Computed values

calcium gold zinc silicide CaAuZn2Si in I4mm | LDA | density of states within about 0.2 eV of the Fermi energy 0.309 states/eV per atom
molybdenum aluminum silicide MoAlSi in Fdd2 | r2SCAN+SOC | volume per atom 14.2 Å3/atom
barium lead oxide BaPb3O4 in I4mm | HSE | calculated VBM–CBM gap 2.84 eV
intermetallic ZnZr3 in Pmmn | LDA | density of states within about 0.2 eV of the Fermi energy 1.018 states/eV per atom
ordered Sn0.125Si0.875 in Cm | GGA-PBEsol | calculated minimum direct energy gap 0.428 eV
nickel boride NiB in Cmcm, +4.5% shear strain between [010] and [100] | BEEF-vdW | lowest zone-center optical phonon frequency (negative if imaginary) 204.4 cm-1
intermetallic MoCu3 in Pmm2 | r²SCAN | enthalpy of formation 0.28 eV per atom
monoclinic Cu2SiS3 | PBE0 | calculated minimum direct energy gap 3.232 eV [experiment: band gap 2.56 eV (powder)]